Computed values

| Crystal | Symmetry | Case | expt. | Method | Remark | Result |
|---|---|---|---|---|---|---|
| MoHfN2 | P-6m2 | -0.8% (10-10) biaxial strain | - | MACE-MPA-0 (machine-learned potential) | - | strain energy 2.452 meV atom⁻¹; mean in-plane stress (negative in compression) -4.497 GPa |
| GaIn2PAs2 | Cm | +1% strain along the [001] axis, no transverse cell relaxation | - | PBEsol | - | average nearest-neighbour interatomic distance 2.487 Å; distance from arsenic to the closest atom in its first coordination shell 2.477 Å; d_max from As to its first coordination shell 2.664 Å |
| GeBi2Te4 | - | freestanding sheet, ε_biax = +1% in plane | - | HSEsol | - | computed band gap 0.64 eV |
| Sr2CuTeO6 (strontium copper tellurate) | I4/mmm | at the lattice parameters of Ba2CuTeO6 | - | PBE | - | computed band gap 0.00 eV |
| InAl5Sb6 | P31m | -1% (0001) biaxial strain | - | LDA | - | strain perpendicular to the (0001) plane 0.518 % |
| CoWGe | P3112 | - | - | MACE-MPA-0 (machine-learned potential) | - | elastic modulus C44 42.45 GPa; Poisson's ratio (Voigt–Reuss–Hill average) 0.448; speed of sound (longitudinal, polycrystalline) 4.575 km/s; transverse sound velocity v_t of the polycrystalline aggregate 1.408 km/s; Θ_D (elastic) 201.2 K |
| Mg2AlTaO6 | P4/mmm | - | - | LDA | - | computed band gap 1.79 eV |
| Co21Mo2C6 | Fm-3m | - | - | PBE | - | largest single-site spin moment (m_max) 1.640 μB |
| Co6TiSiGe5 | P6mm | at 15 GPa | - | LDA (VWN) | - | net magnetization 0.00 Bohr magnetons per atom |
| elpasolite LaLiCs2I6 | - | - | - | PBEsol | - | computed band gap 3.10 eV |
| In2Y3BN6 | P4mm | - | - | PBE | doubtful | mean density of states in a window of roughly ±0.4 eV centred on E_F 0.169 states/eV per atom |
| A15 PtNb3 | Pm-3n | [110] axis strained uniaxially by +2% | - | PBEsol | - | mean density of states in a window of roughly ±0.2 eV centred on E_F 1.206 states/eV per atom; strain energy 4.075 meV atom⁻¹; σ_uniaxial (tensile > 0) 4.104 GPa |
| Co2BeGe | Fm-3m | - | - | RPBE | - | mean density of states in a window of roughly ±0.2 eV centred on E_F 0.533 states/eV per atom; ⟨v_F⟩ 2.710 10⁵ m/s |
| ZrP2S6 | Fdd2 | - | - | HSE06@PBE | - | computed minimum vertical band gap 3.260 eV |
| GaAlP2 | Cm | +2.4% uniaxial strain along [010] | - | PBEsol+D3(BJ) | - | directionally averaged hole effective mass (harmonic mean) 0.344 m_0 |
| layered perovskite distrontium ruthenate | I4/mmm | [100] axis strained uniaxially by +2% | - | PBE | - | computed band gap 0.00 eV |
| HfZrO4 (HZO) | Pmn21 | at 2 GPa | - | PBE | - | a 3.239 Å; b 9.726 Å; lattice parameter c 4.862 Å; crystal density 7.237 g/cm³; average nearest-neighbour interatomic distance 2.094 Å |
| Mg2HgSTe2 | P3m1 | - | - | HSE06 | - | computed band gap 0.98 eV |
| CdMn2GeO6 | P-3m1 | - | - | PET-OMat-S (machine-learned potential) | doubtful: it relaxed to a cell whose proportions differ from the given one's by over 8% | bulk modulus B 137 GPa |
| Al3MnN | P4/mmm | - | - | SevenNet-l3i5 (machine-learned potential) | doubtful: it relaxed to a cell whose proportions differ from the given one's by over 8% | heat of formation -0.16 eV per atom |
| CuAl2 | P-3m1 | -1% (0001) biaxial strain | unstrained CuAl2 (CuAl2 type, I4/mcm): band gap = 0 eV (a metal, no gap) | PBE | - | computed band gap 0.00 eV |
| Si2CGe | P-4m2 | -1% (001) biaxial strain | - | PBE+D3(BJ) | - | frequency of the lowest Γ-point optical mode (negative values denote imaginary frequencies) 138.6 1/cm |
| SiGe | Pmma | - | - | r2SCAN | - | frequency of the lowest Γ-point optical mode (negative values denote imaginary frequencies) 108.2 1/cm |
| Al4PAs3 | I-42m | - | - | PBE+D3(BJ) | - | volume 22.2 A^3/atom |
| CdTeMoO6 | P-421m | +2% biaxial strain in the (001) plane | - | PBE+D3(BJ) | - | strain perpendicular to the (001) plane -1.439 % |
| Mo3WN4 | P-3m1 | - | - | PET-MAD-S 1.6 (machine-learned potential) | - | volume 10.0 A^3/atom |
| Bi5SbTe9 | - | sheet, -1% biaxial strain in its plane | - | r²SCAN+rVV10 | - | ionisation energy 5.36 eV |
| Ga2InYN4 | I-4 | - | - | SCAN | - | computed minimum vertical band gap 1.871 eV |
| GaIn3Se4 | P3m1 | +1% (0001) biaxial strain | - | PBE+D3(BJ) | - | strain perpendicular to the (0001) plane -0.626 % |
| SnGeSiN4 | Pm | -1% (001) biaxial strain | - | PET-OMAD-S (machine-learned potential) | - | strain energy 2.347 meV atom⁻¹; mean in-plane stress (negative in compression) -2.888 GPa |
| γ-CuTi | P4/nmm | - | volume = 14.22 Å³/atom (diffraction) | PBE | - | volume 14.5 A^3/atom |
| Sn2CdMgO6 | R3 | - | - | MACE-MPA-0 (machine-learned potential) | - | elastic modulus C44 42.41 GPa; Poisson's ratio (Voigt–Reuss–Hill average) 0.316; speed of sound (longitudinal, polycrystalline) 5.794 km/s; transverse sound velocity v_t of the polycrystalline aggregate 3.008 km/s; Θ_D (elastic) 431.8 K |